Computed values

1. Ti4Ta4Mo3 (C2/m, no. 12): DFT-r2SCAN (remark: metallic, and in good metals electrons carry most of the heat) bulk modulus divided by modulus of rigidity 2.86, vl 4.95 km/s, speed of sound (transverse waves) 2.42 km/s, mean acoustic wave velocity 2.72 km/s, characteristic Debye temperature Θ 315 K, κL,min 0.83 W/(m K)
2. Na2NpVO6 (C2/m, no. 12): DFT-r2SCAN separation of the two highest valence bands in the VBM spin channel 0.81 eV
3. RbFeCrS3 (P21/m, no. 11): DFT-r2SCAN cell volume per atom 22.0 Å³ per atom
4. Y5Pd2Te2 (Cmce, no. 64): r2SCAN+rVV10 energy width ΔE of the hyperbolic window 0.00 eV, absorptive part ε2 of the interband dielectric function averaged from 800 to 2500 nm 27
5. Ba2Ca2Rh (C2/m, no. 12): r2SCAN+rVV10 C46 1.3 GPa
6. Y2Zn3Ga (Pmm2, no. 25): DFT-r2SCAN shortest Zn–Zn bond length 2.51 Å, minimum zinc–gallium bond distance d_min 2.55 Å, minimum yttrium–zinc bond distance d_min 3.09 Å
7. CuMgP2O7 (P-1, no. 2): DFT-HSE06 calculated electronic band gap 4.37 eV
8. C20H24Mo2N2O8 (P-1): r2SCAN+rVV10 Vzz at the N nucleus -8.56 ×10²¹ V/m², N quadrupolar asymmetry parameter ηQ 0.27, magnitude of the N quadrupole coupling constant 4.23 MHz, highest-frequency N NQR line 3.46 MHz, Vzz at the Mo nucleus 6.27 ×10²¹ V/m², Mo quadrupolar asymmetry parameter ηQ 0.33
9. Sr2Ti2Sb2OF2 (I4/mmm): DFT-r2SCAN (remark: metallic, and in good metals electrons carry most of the heat) bulk modulus divided by modulus of rigidity 1.63, vl 4.96 km/s, speed of sound (transverse waves) 2.88 km/s, mean acoustic wave velocity 3.20 km/s, characteristic Debye temperature Θ 352 K, κL,min 0.82 W/(m K) [lab value: Debye temperature 249 K (calorimetric, low-temperature heat capacity fit)]
10. Sc2Zn2Al (P4/mbm, no. 127): DFT-r2SCAN mean Sc Bader volume 12.3 Å^3, mean Zn Bader volume 23.5 Å^3, mean Al Bader volume 20.2 Å^3
11. Ti3GaB4 (Pmmm, no. 47): DFT-r2SCAN absorption cross section per particle volume (C_abs/V) for a small sphere immersed in water, 400 to 700 nm 13 μm²/μm³, absorption cross section per particle volume (C_abs/V) for a small sphere immersed in water, 700 to 1350 nm 5.2 μm²/μm³
12. Sc4Au5In (P4/mmm, no. 123): DFT-r2SCAN energy width ΔE of the hyperbolic window 0.00 eV, absorptive part ε2 of the interband dielectric function averaged from 800 to 2500 nm 34
13. PbAc2I2 (R-3m, no. 166): r2SCAN+rVV10 minimum lead–actinium bond distance d_min 3.35 Å, minimum actinium–iodine bond distance d_min 3.44 Å
14. MnTaV2O8 (Cmmm, no. 65): DFT-HSE06 calculated electronic band gap 1.98 eV
15. CsHf2(AsO4)3 (R-3c, no. 167): DFT-r2SCAN distance to the convex hull 0.0 meV atom⁻¹, cohesive energy 5.43 eV atom⁻¹, density 5.15 g cm⁻³, ΔHf (incl. SOC) -2.313 eV atom⁻¹
16. KSrAsCl6 (P312, no. 149): r2SCAN+rVV10 shifted to the HSE06 gap zero-frequency electronic refractive index 1.84, high-frequency dielectric constant 3.39, 589 nm refractive index 1.90, long-wavelength Δn 0.021, optical birefringence at 589 nm 0.024, Abbe coefficient 19
17. Nb3Mn8Zn (Cm, no. 8): DFT-r2SCAN cell volume per atom 14.4 Å³ per atom
18. PbEuI4 (P2/m): r2SCAN+rVV10 electron effective mass along b 0.27 m_0, electron m* (∥ c) 0.97 m_0, electron effective mass along a 3.8 m_0
19. Ca3AuGa3Ge2 (P-62m, no. 189): DFT-r2SCAN L* 82, CIELAB a* (+ red, − green) -4, color parameter b* 2, C* (CIELAB color) 4
20. CsO2 (C2/m, no. 12): DFT-r2SCAN magnitude of the O quadrupole coupling constant 14.9 MHz, highest-frequency O NQR line 4.03 MHz
21. Nb3V (Fm-3m, no. 225): DFT-r2SCAN cell volume per atom 17.2 Å³ per atom
22. MgBeSn2P4 (I-4): DFT-r2SCAN mh* (ab plane) 0.46 m_0, hole effective mass along the c axis 0.56 m_0
23. MnRhIrAl (F-43m, no. 216): DFT-r2SCAN minimum manganese–iridium bond distance d_min 2.61 Å, minimum manganese–rhodium bond distance d_min 2.61 Å, minimum rhodium–aluminum bond distance d_min 2.61 Å
24. CaCO3 (P321, no. 150): DFT-r2SCAN C 2p orbital occupancy per atom 1.4, centre of gravity of the occupied C 2p states with respect to the top of the valence band -5.85 eV, O 2p orbital occupancy per atom 4.9, centre of gravity of the occupied O 2p states with respect to the top of the valence band -2.99 eV
25. HfNiRhAu (Pmmm, no. 47): DFT-r2SCAN ε2^inter(0.5 eV) 1.7, ε2^inter(0.75 eV) 4.5, ε2^inter(1 eV) 13, ε2^inter(1.25 eV) 22, ε2^inter(1.5 eV) 30, ε2^inter(2 eV) 37
26. Sr4Mg (I4/mmm): DFT-r2SCAN on-site magnetic moment m_Mg 0.06 Bohr magnetons
27. Ba2In6Ga3 (P-62m, no. 189): DFT-r2SCAN product of resistivity and electron mean free path along the least favourable axis 39.4 ×10⁻¹⁶ Ω m²
28. SnGe2As3 (C2/m, no. 12): r2SCAN+rVV10 shifted to the HSE06 gap calculated energy difference ΔE (absorption onset minus band gap) 0.42 eV, direct absorption onset at α = 10 μm⁻¹ 1.91 eV, direct absorption coefficient at 589 nm 16 per μm, theoretical maximum power conversion efficiency of a 0.5 μm thick solar cell from direct absorption 13.2 %
29. Hf3Zr2 (Cmcm, no. 63): DFT-r2SCAN optical reflectivity R at 450 nm 59 %, optical reflectivity R at 550 nm 60 %, optical reflectivity R at 633 nm 57 %, optical reflectivity R at 650 nm 57 %
30. Tl3Cr2O8 (R-3m, no. 166): r2SCAN+rVV10 shifted to the HSE06 gap real part of the refractive index at 589 nm with the electric field perpendicular to c 2.70, n (E ∥ c, λ = 589 nm) 2.43
31. C6H4CuN5 (P-1, no. 2): r2SCAN+rVV10 effective mass of electrons 7.90 m_0
32. Li4Sr2CaSb4 (Immm): DFT-r2SCAN formation enthalpy -1.02 eV atom⁻¹